Calculated properties

Q: What does r²SCAN0 give for pyrite-type NiSe2 in Pa-3?
A: The computed smallest direct gap is 3.01 eV.

Measurements on RhSe2 (Pa-3) find a = 6.002 Å (pyrite).
Q: What does optB86b-vdW give for pyrite-type RhSe2 in Pa-3?
A: The unit-cell edge length a is 6.054 Å.

In experiments on FeBr2 (P-3m1), the volume is 25.63 Å³/atom (293 K, diffraction).
Q: What does DFT-LDA give for FeBr2 in P-3m1?
A: The volume is 22.0 Å³ per atom.

Task: estimate the rVV10 result for hexagonal Ce3Al.
Answer: magnetic moment per atom 0.50 μ_B/atom

In the lab, EuTe (Fm-3m) shows a formation enthalpy of -389.9 kJ/mol.
Task: estimate the r²SCAN, corrected for spin-orbit coupling result for rock-salt EuTe in Fm-3m.
Answer: formation energy per atom -1.96 eV atom⁻¹

When Cu3N (Pm-3m) is measured, the formation enthalpy is 75 kJ/mol, or 0.194 eV/atom (298 K).
Task: estimate the vdW-DF3-opt2 result for Cu3N in Pm-3m.
Answer: formation energy per atom 0.24 eV atom⁻¹

Q: What does r²SCAN0 give for Pb3BiV3O12 in Cc (on the r2SCAN structure)?
A: The computed energy gap is 4.67 eV.

Experimentally, CuAs2O4 (P42/mbc) has a saturation moment per atom of 0.15 μB (tetragonal trippkeite (schafarzikite type), 1.85 K, SQUID magnetization).
Q: What does r²SCAN+U give for CuAs2O4 in P42/mbc?
A: The magnetic moment per atom is 0.14 μ_B/atom.

Measurements on Gd4GaSbS9 (Aea2) find a volume of 22.16 Å³/atom (293 K, diffraction).
Q: What does DFT (PBE) give for Gd4GaSbS9 in Aea2?
A: The volume is 22.8 Å³ per atom.

Measurements on KVO3 (Pbcm) find a static permittivity of 9.5 (single crystal, along c).
Task: estimate the r²SCAN+D4 result for KVO3 in Pbcm.
Answer: low-frequency dielectric constant 11.4

Task: estimate the r2SCAN meta-GGA result for Bi4O3(BO3)2 in P21/c (after r2SCAN+rVV10 structural relaxation) (remark: of the electrons alone, at long wavelengths).
Answer: RI 2.25 and double refraction 0.0391

Experimentally, NbB (Cmcm) has a = 3.297, b = 8.722, c = 3.165 Å (on the paper's own axes).
Task: estimate the r²SCANh result for CrB-type NbB in Cmcm.
Answer: unit-cell edge length a 3.286 Å, cell length b 8.729 Å and unit-cell parameter c 3.164 Å